Calculated properties

formula  space group  system  experiment  method  remark  result
Pt6AgIn intermetallic  P4/mmm  -  -  r²SCAN  -  unit-cell edge length a 4.007 Å; c-axis length 7.950 Å; calculated density 18.12 g/cm³; mean nearest-neighbour distance 2.820 Å; minimum distance from Ag to its nearest neighbors 2.817 Å; longest center-to-vertex distance in the Ag coordination polyhedron 2.834 Å
Zr3Ag  Pm-3m  -  -  PBEsol  -  unit-cell edge length a 4.344 Å; calculated density 7.728 g/cm³; mean nearest-neighbour distance 3.072 Å; minimum distance from Ag to its nearest neighbors 3.072 Å; longest center-to-vertex distance in the Ag coordination polyhedron 3.072 Å
HgCdBr2I2  P-4m2  -  -  PBE+D3(BJ)  -  unit-cell edge length a 4.315 Å; c-axis length 11.81 Å; calculated density 5.488 g/cm³; mean nearest-neighbour distance 2.742 Å; minimum distance from Cd to its nearest neighbors 2.807 Å; longest center-to-vertex distance in the Cd coordination polyhedron 2.807 Å
MgZnO2  P3m1  -2% biaxial strain in the (0001) plane  -  PBEsol  -  unit-cell edge length a 3.198 Å; c-axis length 15.77 Å; calculated density 4.341 g/cm³; mean nearest-neighbour distance 1.959 Å; minimum distance from O to its nearest neighbors 1.945 Å; longest center-to-vertex distance in the O coordination polyhedron 1.976 Å
ReSSe  R3m  -  -  PBE+D3(BJ)  -  unit-cell edge length a 3.133 Å; c-axis length 18.92 Å; calculated density 9.204 g/cm³; mean nearest-neighbour distance 2.437 Å
AgIn intermetallic  Pm  -1.6% biaxial strain in the (001) plane  -  r²SCAN  -  unit-cell edge length a 5.387 Å; b lattice parameter 4.621 Å; c-axis length 8.541 Å; calculated density 8.923 g/cm³; mean nearest-neighbour distance 2.862 Å; minimum distance from In to its nearest neighbors 2.846 Å
AlGaSeS  P3m1  +1.2% biaxial strain in the (0001) plane  -  PBE+D3(BJ)  -  unit-cell edge length a 3.702 Å; c-axis length 15.74 Å; calculated density 3.693 g/cm³; mean nearest-neighbour distance 2.407 Å; minimum distance from Se to its nearest neighbors 2.445 Å; longest center-to-vertex distance in the Se coordination polyhedron 2.457 Å
B2 RuAl  Pm-3m  -3% uniaxial strain along [111]  unstrained RuAl (Pm-3m): a = 2.992 Å (quoted from Fleischer et al.); unstrained RuAl (B2, Pm-3m): density = 7.95 g/cm³  PBEsol  -  unit-cell edge length a 2.961 Å; calculated density 8.197 g/cm³; mean nearest-neighbour distance 2.500 Å; minimum distance from Ru to its nearest neighbors 2.500 Å; longest center-to-vertex distance in the Ru coordination polyhedron 2.585 Å; avg. transverse strain εT 0.718 %
GeSi3O8  Cmmm  +2.4% biaxial strain in the (001) plane  -  PBEsol  -  unit-cell edge length a 6.130 Å; b lattice parameter 6.178 Å; c-axis length 5.409 Å; calculated density 4.619 g/cm³; mean nearest-neighbour distance 1.778 Å; minimum distance from O to its nearest neighbors 1.762 Å
HfFe4Si2 (hafnium iron silicide)  P42/mnm  -  -  PBE  -  unit-cell edge length a 6.879 Å; c-axis length 3.710 Å
ZnAl2SnO6 (zinc aluminum tin oxide)  P-3m1  +1% biaxial strain in the (0001) plane  -  PBE+D3(BJ)  -  unit-cell edge length a 3.144 Å; c-axis length 13.26 Å; calculated density 4.889 g/cm³; mean nearest-neighbour distance 1.904 Å; minimum distance from Zn to its nearest neighbors 2.129 Å; longest center-to-vertex distance in the Zn coordination polyhedron 2.129 Å
TiWVC2  R3m  -  -  r²SCAN  -  unit-cell edge length a 3.011 Å; c-axis length 21.27 Å; calculated density 9.149 g/cm³; mean nearest-neighbour distance 2.094 Å; minimum distance from W to its nearest neighbors 2.086 Å; longest center-to-vertex distance in the W coordination polyhedron 2.086 Å
NbW2Mo2 intermetallic  Fmm2  -1.5% biaxial strain in the (001) plane  -  PBEsol  -  unit-cell edge length a 3.115 Å; b lattice parameter 4.409 Å; c-axis length 22.72 Å; calculated density 13.89 g/cm³; mean nearest-neighbour distance 2.699 Å; minimum distance from W to its nearest neighbors 2.699 Å
LaAgTi2O6 (lanthanum silver titanium oxide)  P4/mmm  +3.6% biaxial strain in the (001) plane  -  PBE  -  unit-cell edge length a 4.032 Å; c-axis length 7.693 Å; calculated density 5.822 g/cm³; mean nearest-neighbour distance 2.125 Å; minimum distance from Ag to its nearest neighbors 2.851 Å; longest center-to-vertex distance in the Ag coordination polyhedron 2.906 Å
Sc6InN7 (scandium indium nitride)  R-3m  +1.5% biaxial strain in the (0001) plane  -  PBEsol  -  unit-cell edge length a 3.236 Å; c-axis length 53.95 Å; calculated density 4.914 g/cm³; mean nearest-neighbour distance 2.259 Å; minimum distance from N to its nearest neighbors 2.236 Å; longest center-to-vertex distance in the N coordination polyhedron 2.314 Å
RuPdNi2Si4  Pm  +2.25% uniaxial strain along [010]  -  PBEsol  -  unit-cell edge length a 5.473 Å; b lattice parameter 3.142 Å; c-axis length 6.043 Å; calculated density 6.986 g/cm³; mean nearest-neighbour distance 2.333 Å; minimum distance from Ni to its nearest neighbors 2.324 Å
WC-type molybdenum phosphide  -  -0.5% biaxial strain in the (0001) plane  unstrained MoP (P-6m2): density = 7.34 g/cm³; unstrained MoP (WC type, P-6m2): a = 3.23, c = 3.2 Å  PBEsol  -  unit-cell edge length a 3.193 Å; c-axis length 3.182 Å; calculated density 7.501 g/cm³; mean nearest-neighbour distance 2.435 Å; minimum distance from Mo to its nearest neighbors 2.435 Å; longest center-to-vertex distance in the Mo coordination polyhedron 2.435 Å
Si3CGe2  Imm2  -2% uniaxial strain along [010]  -  PBE  -  unit-cell edge length a 3.639 Å; b lattice parameter 10.81 Å; c-axis length 5.252 Å; calculated density 3.883 g/cm³; mean nearest-neighbour distance 2.088 Å; minimum distance from Ge to its nearest neighbors 2.371 Å
NbN  Fm-3m  -  a = 4.39 Å (cubic, 298 K), density = 8.4 g/cm³ (NaCl type)  PBEsol  -  unit-cell edge length a 4.378 Å; calculated density 8.464 g/cm³; mean nearest-neighbour distance 2.189 Å
NbWS4  P-6m2  -  -  PBE+D3(BJ)  -  unit-cell edge length a 3.225 Å; c-axis length 11.99 Å; calculated density 6.229 g/cm³; mean nearest-neighbour distance 2.435 Å
ZnWO4  P2/c  +2% biaxial strain in the (100) plane  ZnWO4 (monoclinic wolframite, P2/c): a = 4.684, b = 5.71, c = 4.922 Å (powder, diffraction, on the paper's own axes); unstrained ZnWO4 (P2/c): density = 7.8 g/cm³ (experimental density)  PBE  -  unit-cell edge length a 4.655 Å; b lattice parameter 5.935 Å; c-axis length 5.078 Å; calculated density 7.416 g/cm³; mean nearest-neighbour distance 1.899 Å; minimum distance from W to its nearest neighbors 1.815 Å
GeSc2Se2Te2  R-3m  at 2 GPa  -  PBE+D3(BJ)  -  unit-cell edge length a 3.713 Å; c-axis length 44.83 Å; calculated density 5.359 g/cm³; mean nearest-neighbour distance 2.656 Å; minimum distance from Te to its nearest neighbors 2.774 Å; longest center-to-vertex distance in the Te coordination polyhedron 2.774 Å
Ti2VMn2Zn3 intermetallic  Amm2  +1% biaxial strain in the (001) plane  -  PBEsol  doubtful  unit-cell edge length a 2.995 Å; b lattice parameter 5.900 Å; c-axis length 12.35 Å; calculated density 6.887 g/cm³; mean nearest-neighbour distance 2.535 Å; minimum distance from Ti to its nearest neighbors 2.662 Å
TiNbSi4 (titanium niobium silicide)  F222  -  -  PBEsol  -  unit-cell edge length a 4.783 Å; b lattice parameter 8.256 Å; c-axis length 8.567 Å; calculated density 4.970 g/cm³; mean nearest-neighbour distance 2.533 Å; minimum distance from Nb to its nearest neighbors 2.572 Å